Calculated properties

Formula & Symmetry & Case & Theory & Remark & Atomic volume [A^3/atom] & experimental value \\
\hline
BiAuO$_2$ & P2$_1$/m & - & LDA & - & 16.6 & - \\
Ti$_3$S$_2$Te$_4$ & P3m1 & at 4 gigapascals & rVV10 & - & 23.1 & - \\
In$_3$AlGaBAs$_6$ & Cm & - & r2SCAN+D3(BJ) & - & 23.4 & - \\
Fe6Sn3Si2Ge & Immm & - & AM05 & - & 12.7 & - \\
Ag2Al & I4/mmm & - & vdW-DF3-opt2 & - & 16.5 & - \\
Mn2Sn & I4/mmm & - & HISS & doubtful & 19.2 & Mn2Sn (P63/mmc): volume 15.23 Å³/atom (diffraction) \\
VNO$_2$F$_6$ & Cmmm & at 1 gigapascals & PET-OMat-S+D3(BJ) (machine-learned potential) & - & 12.6 & - \\
InCuFeTi & F$\bar{4}$3m & - & GGA-PBEsol & not the ground state & 14.3 & - \\